Computed values

B1 AgCl
functional: r2SCAN+D3(BJ)
average volume per atom: 20.9 A^3/atom
experiment: volume = 21.33 Å³/atom (diffraction)

trigonal Na2InClBr2 (P3m1, No. 156)
functional: DFT (PBE)
average volume per atom: 29.2 A^3/atom

orthorhombic Co2VO5 (Cmc21, No. 36)
functional: PBE+U
average volume per atom: 11.6 A^3/atom

tetragonal NbP (I41md, No. 109)
functional: DFT (r2SCAN)
average volume per atom: 15.9 A^3/atom

In6As5N (P31m), +1.2% biaxial strain in the (0001) plane
functional: DFT (PBEsol)
average volume per atom: 26.0 A^3/atom

monoclinic In5GaAs6 (Cm, No. 8), +1.2% biaxial strain in the (001) plane
functional: AM05
average volume per atom: 28.2 A^3/atom

Co6AgNi (P-6m2)
functional: DFT (PBEsol)
average volume per atom: 11.2 A^3/atom

SnO2 (P42/nmc)
functional: DFT (PBE)
average volume per atom: 12.2 A^3/atom
experiment: SnO2 (P42/mnm): volume = 11.91 Å³/atom (diffraction)

rock-salt CsCl (Fm-3m)
functional: SevenNet-0 (machine-learned potential)
average volume per atom: 42.8 A^3/atom
experiment: volume = 43.24 Å³/atom (diffraction)

orthorhombic PdNiSi2 (Pmn21, No. 31)
functional: SevenNet-0 (machine-learned potential)
remark: doubtful: it relaxed to a cell whose proportions differ from the given one's by over 8%
average volume per atom: 13.5 A^3/atom

Ir
functional: DFT (LDA)
average volume per atom: 14.0 A^3/atom
experiment: volume = 14.15 Å³/atom (diffraction)

monoclinic SnGeSb4Te8 (Cm, No. 8)
functional: PET-MAD-S 1.6 (machine-learned potential)
average volume per atom: 34.2 A^3/atom